First-principles data

When CaZn2As2 (P-3m1) is measured, the volume is 21.03 Å³/atom (diffraction). PBE predicts that trigonal CaZn2As2 (P-3m1, no. 164) has a cell volume per atom of 21.4 Å^3/atom.
SevenNet-l3i5 (machine-learned potential) predicts that tetragonal SrAuSi3 (I4mm, no. 107) has a cell volume per atom of 19.7 Å^3/atom.
PET-OMAD-S+D3(BJ) (machine-learned potential) predicts that Na3Cl2I (P-3m1) has a cell volume per atom of 24.0 Å^3/atom.
In experiments on TaTe4 (P4cc), the volume is 28.89 Å³/atom (diffraction). PBE gives tetragonal tantalum tetratelluride (TaTe4) (P4/mcc, no. 124) a cell volume per atom of 31.1 Å^3/atom.
Experimentally, TaNi3 (Pmmn) has a volume of 12.22 Å³/atom (diffraction). PBEsol gives D0a TaNi3 a cell volume per atom of 11.9 Å^3/atom.
EAM (force field) gives orthorhombic PdNiAg2 (Pmmm, no. 47) a cell volume per atom of 15.1 Å^3/atom.
PBE predicts that In2AlNAs2 (Imm2) has a cell volume per atom of 21.9 Å^3/atom.
MACE-MPA-0 (machine-learned potential) gives CuAu-I-type GaSb0.5As0.5 a cell volume per atom of 26.7 Å^3/atom.